DFT results

tetragonal C1 Ge1 Sn1 (I41md); r²SCAN; computed energy band gap: 0.0 eV
tetragonal Ga1 Ge1 Si1 Y1 (P4/mmm), 2/2 superlattice; HSE06; computed energy band gap: 0.0 eV
La2FeIrPd2Sb4 (P4mm), 1 + 1 superlattice; r²SCAN; computed energy band gap: 0.0 eV
tetragonal Pb2 S1 Se1 (P4/nmm), 2/2 superlattice; evGW0@r2SCAN; computed energy band gap: 0.6 eV [expt.: PbS0.5Se0.5 (alloy, Fm-3m): band gap = 0.33 eV (300 K)]
orthorhombic indium gallium bismuth arsenide (InGaBiAs) (Pmm2), 1/1 superlattice; r²SCAN; computed energy band gap: 0.0 eV
tetragonal MnSnNi6 intermetallic (P4/mmm), 2/2 superlattice; PBEsol+DMFT; computed energy band gap: 0.0 eV
orthorhombic Au1 Cs1 Hg1 Se1 Te1 (Aem2), 1/1 superlattice; PBE0; computed energy band gap: 2.6 eV
tetragonal B1 Bi2 In2 P1 (I-4m2); r²SCAN; computed energy band gap: 0.0 eV
triclinic Al2 As1 Ga1 In1 P1 Sb2 (P1), 2/2 superlattice; MN15 (remark: doubtful: differences from other cells or methods may come from unequal k-meshes, smearings or other settings); computed energy band gap: 2.6 eV
cubic ZrTiMn4 intermetallic (F-43m); PBEsol+SOC; computed energy band gap: 0.0 eV
hexagonal Zr3Sn intermetallic (P63/mmc); rev-vdW-DF2; computed energy band gap: 0.0 eV [expt.: Zr3Sn (A15, Pm-3n): band gap = 0 eV (a metal, no gap)]
tetragonal NbW2Al intermetallic (P4/mmm); HSE06; computed energy band gap: 0.0 eV